Calculated properties

| compound | space group | system | functional | remark | result | lab value |
|---|---|---|---|---|---|---|
| clinopyroxene CaGe2O6Zn | - | - | DFT (PBEsol) | - | mean atomic volume 11.9 Å3/atom | volume = 12.01 Å³/atom (298 K, diffraction) |
| Co6Ge4HfSi2 | #149 | - | DFT (r2SCAN) | doubtful: the cells may differ in a second way, such as a distortion that only some of them made, so their differences needn't come from the stated change | DOS within ~0.4 eV of EF 0.534 states/eV per atom | - |
| Zr6CuBi2 | P31m | - | hybrid DFT (HSE06) | - | DOS within ~0.4 eV of EF 0.587 states/eV per atom | - |
| ScPdGa | Pnma | (001) surface, 3.7 Å film | r2SCAN+SOC | - | surface formation energy 1.77 J/m^2 | - |
| Fe4RhZr5(101) surface | #123 | thickness t = 6.2 Å | hybrid DFT (HSE06) | - | calculated electronic band gap 0.00 eV | - |
| AlFeNi4(100) surface | #12 | thickness t = 11.4 Å | DFT (r2SCAN) | doubtful: it includes the strain energy of another functional's geometry | surface formation energy 2.41 J/m^2 | - |
| MnO6WZn2 | #146 | Ag atom occupying a Mn lattice site (AgMn), site fraction 1/4 | DFT (r2SCAN) | not the ground state | length of lattice vector a 5.222 Å; unit-cell edge length c 14.08 Å; doped-site bond distance d_avg, averaged over the 6 nearest neighbours 2.328 Å; ΔV/V (per-atom volumes) 1.040 % | - |
| CoIr(010) surface | #62 | thickness t = 8.4 Å | HISS | - | work function 4.93 eV | - |
| PdPt3Cu4 | Im-3m | - | r2SCAN+SOC | - | mean atomic volume 13.3 Å3/atom | - |
| SnY6Zn5 | #71 | neutral interstitial B atom (B_i), relative to the pure elements, supercell of 24 atoms | DFT (r2SCAN) | - | defect formation energy 0.77 eV | - |
| YNb2Fe2 | I4/mmm | neutral N interstitial, 25-atom cell | HISS | - | DOS within ~0.4 eV of EF 0.472 states/eV per atom | - |
| As2In5PSb2 | #119 | - | DFT (r2SCAN) | - | calculated electronic band gap 0.00 eV | - |
| alpha′-Ag3In | - | Cr atom occupying an Ag lattice site (CrAg), site fraction 1/24 | DFT (r2SCAN) | - | substitution energy 0.52 eV | - |
| Co2Ni4Pt(010) surface | #44 | thickness t = 5.2 Å | DFT (PBEsol) | - | mean nearest-neighbour (NN) spacing 2.426 Å; slab thickness between the outermost nuclei 3.639 Å; closest atom–atom distance 2.392 Å | - |
| Pt3S3Se7Sn2 | #156 | neutral Se vacancy (VSe) (site 4 of 7), supercell size: 45 atoms | r2SCAN+rVV10 | - | average nearest-neighbor outward relaxation at the defect site -0.006 Å; largest host-atom relaxation distance 0.119 Å | - |
| AuNbRh | #107 | neutral antisite Rh on the Au sublattice (RhAu), relative to the pure elements, supercell of 27 atoms | PET-MAD-S 1.6 (machine-learned potential) | - | defect formation energy -0.32 eV | - |